Computed values

GaAgTe4 (P2/m), at 1 GPa
functional: PET-OMAD-S (machine-learned potential)
volume: 25.8 Å³ per atom

alpha-Sn
functional: r2SCAN
volume: 35.4 Å³ per atom
lab value: volume = 34.19 Å³/atom (diffraction)

rhombohedral Bi$_2$BeK$_4$ (R-3m, no. 166)
functional: PET-OMat-S (machine-learned potential)
volume: 43.4 Å³ per atom

monoclinic Ru$_2$Ni$_2$Sr$_2$Si$_3$Ge (C2, no. 5), under biaxial strain of -1.5% in the (001) plane
functional: HSE06
volume: 17.1 Å³ per atom

tetragonal AlSr$_2$O$_4$ (I4/mmm, no. 139)
functional: HSE06
volume: 12.9 Å³ per atom

Ti4CuGaN2 (P-6m2)
functional: LDA
volume: 12.1 Å³ per atom

cubic Cd$_4$PdY (F-43m, no. 216)
functional: r2SCAN
remark: doubtful: two programs disagree under PBEsol
volume: 21.2 Å³ per atom

rhombohedral SnPbNa$_2$Cl$_6$ (R3, no. 146)
functional: PET-OMat-S (machine-learned potential)
volume: 29.7 Å³ per atom

tetragonal Pb$_4$S$_2$SeTe (I-4m2, no. 119), pressure: 1 GPa
functional: HISS
volume: 28.6 Å³ per atom

rhombohedral ZnBe$_3$SeTe$_3$ (R3m, no. 160)
functional: PBEsol
volume: 22.2 Å³ per atom

trigonal Cs$_3$F$_2$Br (P-3m1, no. 164)
functional: PBEsol
volume: 31.8 Å³ per atom

rhombohedral Ru$_3$WGe$_4$ (R3, no. 146)
functional: r2SCAN+D3(BJ)
volume: 14.4 Å³ per atom